Simulation summary

Formula, Symmetry, Case, measured, Functional, Remark, Result
LiCl·6H2O, P-1, -, -, r²SCAN+D3, -, volume per atom 8.3 A^3/atom
ThOI, R-3m, -, -, r²SCAN+rVV10, -, total magnetic moment per atom 0.00 μB per atom
MnSe2 (manganese diselenide), Pnnm, -, -, r2SCAN meta-GGA, -, mass per unit volume 5.28 g/cc; decomposition energy (negative if stable) 74 meV/atom; cohesion energy 3.36 eV per atom; N(EF) 0.07 per eV per atom
La2Pt2Zn, Immm, -, -, r2SCAN meta-GGA, -, formation energy per atom -1.01 eV per atom
cubic perovskite potassium zinc trifluoride, Pm-3m, -, -, DFT (PBE), -, total magnetic moment per atom 0.00 μB per atom
cubic dimagnesium stannide, -, -, smallest direct gap 1.2 eV, HSE06 hybrid DFT, -, computed minimum vertical gap between the valence and conduction bands 2.10 eV
FeBO3 (iron(III) borate), P-31c, -, -, r2SCAN meta-GGA, -, total magnetic moment per atom 0.00 μB per atom
NiRb3F6, C2/m, -, -, r²SCAN+U, -, volume per atom 17.1 A^3/atom
GaInCs2H4, P2_1/m, "gap: HSE06, wavelength: 589, thickness: 500", -, "r²SCAN with independent particles and HSE06's gap, where absorption reaches 1 per μm", "by direct transitions alone, 0.05 eV above the indirect gap", optical absorption edge taken at α = 1 μm⁻¹ 1.10 eV
InPt2Cs, I-42d, -, -, r2SCAN meta-GGA, -, total magnetic moment per atom 0.00 μB per atom
fct PtCo, -, -, volume 13.34 Å³/atom (diffraction), r2SCAN meta-GGA, -, volume per atom 13.3 A^3/atom
FeNiP, Pnma, "double counting: fixed, kelvin: 600", -, "PBEsol+DMFT at 600 K with a fixed double counting, paramagnetic", -, charge gap of the paramagnetic DMFT solution 0.0 eV; DMFT mass enhancement 1/Z 2.6; γ per formula unit (DMFT) 32.3 mJ/(mol K²); largest screened local moment along one axis from paramagnetic DMFT 1.1 Bohr magnetons; maximum DMFT instantaneous local moment √⟨m_z²⟩ 2.00 Bohr magnetons
ReBaO3Cl3, P2_1, -, -, r2SCAN meta-GGA, -, formation energy per atom -2.01 eV per atom
MnBaS2, Cmcm, -, -, r²SCAN+rVV10, -, formation energy per atom -1.82 eV per atom
LaVO4, P4/nbm, no spin, -, DFT (PBE), -, mass per unit volume 5.16 g/cc; cohesion energy 6.65 eV per atom
CrBaBr4, I4/mcm, -, -, r²SCAN+rVV10, -, mass per unit volume 4.30 g/cc; decomposition energy (negative if stable) 64 meV/atom; cohesion energy 3.69 eV per atom
NiNbGe, Pnma, -, -, r2SCAN meta-GGA, -, formation energy per atom -0.53 eV per atom
In3NaF6, Fm-3m, -, -, HSE06 hybrid DFT, -, computed E_gap 4.06 eV
Mn5Ni2O12, P-1, -, -, DFT (PBE), -, formation energy per atom -1.47 eV per atom
BeRu2Y2B3, Pc, -, -, r2SCAN meta-GGA, -, total magnetic moment per atom 0.00 μB per atom
CuAu3I4, C2/m, -, -, r²SCAN+D4, -, volume per atom 32.0 A^3/atom
MnCs2Cl4F2, I4/mmm, -, -, r²SCAN+rVV10, -, volume per atom 26.2 A^3/atom
GaNiTi, P-62m, non-spin-polarized, -, r2SCAN meta-GGA, -, formation energy per atom -0.58 eV per atom
Sn3Pd2Sb, R3m, -, -, r2SCAN meta-GGA, -, G 14 GPa; E-modulus 39 GPa